compound, space group, theory, average volume per atom [Å³ per atom], experiment
tetragonal SrAg9Al2, No. 141, DFT-r2SCAN, 19.1, -
LuAlSi, Cmcm, DFT-r2SCAN, 18.3, -
monoclinic TlIn5Se8, No. 12, r2SCAN+rVV10, 26.9, -
orthorhombic Ca3GaN3, No. 64, DFT-r2SCAN, 14.6, -
rhombohedral CdMn2SnO6, No. 146, r2SCAN+U, 11.5, -
rhombohedral BaSrNiRh, No. 160, r2SCAN+rVV10, 31.4, -
Ba3LuYS6, R-3c, r2SCAN+rVV10, 27.0, -
orthorhombic Cr2AsN, No. 59, DFT-r2SCAN, 12.3, -
monoclinic Ba3CrTi2O9, No. 12, r2SCAN+U, 12.6, -
AgTeS2, Pmn21, r2SCAN+rVV10, 24.0, -
triclinic KTlS4, No. 1, r2SCAN+rVV10, 25.7, -
orthorhombic Y2PdGe3, No. 69, DFT-r2SCAN, 20.6, -
triclinic Ca2P2O7·2H2O, -, DFT-r2SCAN, 11.0, volume = 11.17 Å³/atom (diffraction)
STAS (Sr3Al3TaSi2O14), -, DFT-r2SCAN, 12.8, -
orthorhombic RhPt3In2, No. 26, DFT-r2SCAN, 16.4, -
monoclinic Fe5Rh, No. 12, DFT-r2SCAN, 12.3, -
tetragonal Ca2Cu7Al, No. 115, DFT-r2SCAN, 16.4, -
tetragonal Ca2ZrPt3Ge4, No. 115, DFT-r2SCAN, 19.7, -
Ce2FeO5, Pnma, r2SCAN+U, 14.5, -
monoclinic BaPu(PO4)2, No. 12, r2SCAN+U, 15.4, -
rhombohedral Pb4Gd3BiO14, No. 166, DFT-r2SCAN, 14.3, -
rhombohedral BaMg2Au4Zn, No. 166, DFT-r2SCAN, 21.7, -
orthorhombic Nb10Si3B3, No. 42, DFT-r2SCAN, 14.7, -
tetragonal Rb2EuCuCl6, No. 139, r2SCAN+rVV10, 27.6, -